[DFT-r2SCAN] Ca1 Cr2 O8 Sr1 in I4̄m2, #119: G-modulus = 24.9 GPa, modulus of elasticity in tension = 67.0 GPa, Poisson's coefficient ν = 0.34, ρ = 3.42 g cm⁻³, bulk modulus −V(∂P/∂V) = 70.4 GPa, universal anisotropy index A^U = 8.2
[DFT-r2SCAN] La2CoPt in Amm2: G-modulus = 19.2 GPa, modulus of elasticity in tension = 52.3 GPa, Poisson's coefficient ν = 0.36, ρ = 9.13 g cm⁻³, bulk modulus −V(∂P/∂V) = 62.4 GPa, universal anisotropy index A^U = 0.81
[DFT-r2SCAN] Al1 Cu2 Ga1 Pd2 Ti2 in P4̄m2, #115: G-modulus = 40.7 GPa, modulus of elasticity in tension = 113 GPa, Poisson's coefficient ν = 0.38, ρ = 7.79 g cm⁻³, bulk modulus −V(∂P/∂V) = 161 GPa, universal anisotropy index A^U = 7.8
[DFT-r2SCAN] Sc5Co4Cu in P4/mmm: G-modulus = 57.7 GPa, modulus of elasticity in tension = 145 GPa, Poisson's coefficient ν = 0.25, ρ = 5.50 g cm⁻³, bulk modulus −V(∂P/∂V) = 98.4 GPa, universal anisotropy index A^U = 0.02
[DFT-r2SCAN] Al4 Ba1 Ir1 in Pmma, #51: G-modulus = 41.5 GPa, modulus of elasticity in tension = 102 GPa, Poisson's coefficient ν = 0.22, ρ = 5.59 g cm⁻³, bulk modulus −V(∂P/∂V) = 58.0 GPa, universal anisotropy index A^U = 0.70
[DFT-r2SCAN] Al3 Ca2 Ir1 in P6₃/mmc, #194: G-modulus = 60.2 GPa, modulus of elasticity in tension = 146 GPa, Poisson's coefficient ν = 0.21, ρ = 5.01 g cm⁻³, bulk modulus −V(∂P/∂V) = 82.2 GPa, universal anisotropy index A^U = 0.13
[DFT-r2SCAN] La4 Rh1 Zn1 in F4̄3m, #216: G-modulus = 16.0 GPa, modulus of elasticity in tension = 43.2 GPa, Poisson's coefficient ν = 0.35, ρ = 6.89 g cm⁻³, bulk modulus −V(∂P/∂V) = 46.9 GPa, universal anisotropy index A^U = 0.03
[r²SCAN+U] La-4310 (La₄Ni₃O₁₀) in I4/mmm, #139: G-modulus = 92.3 GPa, modulus of elasticity in tension = 236 GPa, Poisson's coefficient ν = 0.28, ρ = 7.17 g cm⁻³, bulk modulus −V(∂P/∂V) = 178 GPa, universal anisotropy index A^U = 0.08; vs measured: La4Ni3O10 (Fmmm): density = 7.16 g/cm³ (powder, 298 K, from literature cell parameters, X-ray density); La4Ni3O10 (monoclinic trilayer Ruddlesden-Popper, P21/c): bulk modulus = 188 GPa (powder, 300 K, high-pressure synchrotron XRD)
[DFT-r2SCAN] Ni2Zn3Si in Fd-3m: G-modulus = 70.5 GPa, modulus of elasticity in tension = 183 GPa, Poisson's coefficient ν = 0.30, ρ = 7.64 g cm⁻³, bulk modulus −V(∂P/∂V) = 153 GPa, universal anisotropy index A^U = 0.02
[r²SCAN+rVV10] Ba1 Bi2 Mg1 Sc1 in I4̄m2, #119: G-modulus = 19.0 GPa, modulus of elasticity in tension = 48.9 GPa, Poisson's coefficient ν = 0.28, ρ = 6.49 g cm⁻³, bulk modulus −V(∂P/∂V) = 37.8 GPa, universal anisotropy index A^U = 0.49
[DFT-r2SCAN] Cd2 Mg1 S3 in Imm2, #44: G-modulus = 18.3 GPa, modulus of elasticity in tension = 49.9 GPa, Poisson's coefficient ν = 0.36, ρ = 3.91 g cm⁻³, bulk modulus −V(∂P/∂V) = 60.1 GPa, universal anisotropy index A^U = 1.3
[DFT-r2SCAN] Sc2 Zn3 in Cmcm, #63: G-modulus = 51.4 GPa, modulus of elasticity in tension = 128 GPa, Poisson's coefficient ν = 0.24, ρ = 5.30 g cm⁻³, bulk modulus −V(∂P/∂V) = 80.2 GPa, universal anisotropy index A^U = 0.42